Simulation summary

Calculations on intermetallic V<sub>3</sub>Mo<sub>2</sub> (space group No. 69) with r2SCAN+SOC yield a DOS near E<sub>F</sub> (about ±0.4 eV) of 1.029 states/eV per atom.

With BLYP, we obtain for intermetallic FeIrNi (space group No. 107) a total magnetic moment per atom of 1.0 Bohr magnetons per atom.

Calculations on TmLa<sub>2</sub>O<sub>4</sub>I (space group No. 123) with SevenNet-l3i5 (machine-learned potential) yield a lowest optical phonon frequency at Γ (imaginary shown as negative) of 48.37 cm-1.

Calculations on intermetallic ReAlPb (space group No. 129) with LDA yield a DOS near E<sub>F</sub> (about ±0.2 eV) of 0.624 states/eV per atom.

Calculations on intermetallic RhCu<sub>2</sub>Al<sub>4</sub> (space group No. 65) with PET-OMAD-S (machine-learned potential) yield an E<sub>f</sub> of -0.5 eV per atom.

With r2SCAN, we obtain for In<sub>2</sub>Ga<sub>3</sub>PAs<sub>4</sub> (space group No. 160) a lowest optical phonon frequency at Γ (imaginary shown as negative) of 37.73 cm-1.

With HSE06, we obtain for Sn3SiGe4 (space group Cm) (+3% uniaxial strain along [001], other dimensions held) a DOS near E<sub>F</sub> (about ±0.2 eV) of 0.034 states/eV per atom, a strain energy E<sub>s</sub> of 7.727 meV atom⁻¹ and a longitudinal stress in uniaxial tension (+) or compression (−) of 3.026 GPa.

With PBEsol, we obtain for intermetallic HfNiPtPd (space group No. 47) a mean atomic volume of 15 Å3/atom.

With SevenNet-0 (machine-learned potential), we obtain for VCr7 (space group Pm-3) a bulk modulus of 238 GPa.

Calculations on magnesium zinc oxide (Mg<sub>3</sub>Zn<sub>2</sub>O<sub>5</sub>) (space group No. 139) with B3LYP yield a theoretical E<sub>g</sub> (direct) of 5.313 eV.

In experiments on Mo3Si (Pm-3n), the formation enthalpy is -125.2 kJ/mol (single crystal, 298 K). With TM, we obtain for Cr3Si-type Mo<sub>3</sub>Si an E<sub>f</sub> of -0.4 eV per atom.

Calculations on strontium scandium niobium oxide (Sr<sub>2</sub>ScNbO<sub>6</sub>) (space group No. 12) with PBEsol yield a theoretical E<sub>g</sub> (direct) of 3.092 eV.

With SG4, we obtain for δ-AuSn (space group P63/mmc) a DOS near E<sub>F</sub> (about ±0.2 eV) of 0.320 states/eV per atom and a mean carrier speed at the Fermi energy of 11.35 10⁵ m/s.

Calculations on magnesium silver tin selenide (MgAg<sub>2</sub>SnSe<sub>4</sub>) (space group No. 121) (+0.5% biaxial strain in the (100) plane) with HSEsol (remark: without LO-TO splitting) yield a top zone-centre optical mode of 284 cm-1.

With PBEsol, we obtain for K2AuI (space group Fm-3m) an elastic stiffness c44 of 7.24 GPa, a Poisson's ratio ν<sub>H</sub> in the Hill approximation of 0.267, an aggregate compressional wave velocity V<sub>P</sub> of 2.365 km/s, a v<sub>t</sub> (polycrystal) of 1.333 km/s and a Debye temperature Θ<sub>D</sub> from the average sound velocity of 136.7 K.

Calculations on In<sub>2</sub>Ga<sub>3</sub>P<sub>3</sub>Se<sub>3</sub> (space group No. 25) with SCAN yield a theoretical bandgap of 0.8 eV.

With PBEsol, we obtain for lanthanum osmium aluminum boride (LaOs<sub>2</sub>Al<sub>2</sub>B) (space group No. 123) a lowest optical phonon frequency at Γ (imaginary shown as negative) of 78.36 cm-1, a ρ<sub>ph</sub>(300 K) in the ab plane of 37.36 μΩ-cm, a c-axis electron-phonon resistivity at room temperature of 24.70 μΩ-cm, a λ of 0.211 and a 300 K electron mean free path of 9.088 nm.

With LAK, we obtain for intermetallic Ta<sub>10</sub>AgAu (space group No. 12) a theoretical bandgap of 0.0 eV.

Calculations on tantalum molybdenum nitride (TaMo<sub>3</sub>N<sub>4</sub>) (space group No. 164) with HSE06 yield a bulk modulus of 388 GPa.

As measured, unstrained AuAl2 (Fm-3m) has a volume of 18.00 Å³/atom (diffraction). Calculations on purple plague (AuAl2) (space group Fm-3m) (+1.2% biaxial strain in the (001) plane) with EAM (force field) yield a mean atomic volume of 20 Å3/atom.

With HSE06, we obtain for Zn2STe (space group P3m1) (-2.4% biaxial strain in the (11-20) plane) (remark: without LO-TO splitting) a top zone-centre optical mode of 341 cm-1.

With r2SCAN+D3(BJ), we obtain for Si<sub>3</sub>GeN<sub>4</sub> (space group No. 6) an average electronic part of the relative permittivity of 5.040 and a long-wavelength index of refraction (isotropic average) of 2.245.

Calculations on VFe2ZnN (space group P4/mmm) with optB88-vdW (remark: not the ground state; doubtful) yield a mean atomic volume of 11 Å3/atom.

Calculations on intermetallic TiNiAg (space group No. 107) with PBEsol yield a lowest optical phonon frequency at Γ (imaginary shown as negative) of 164.4 cm-1.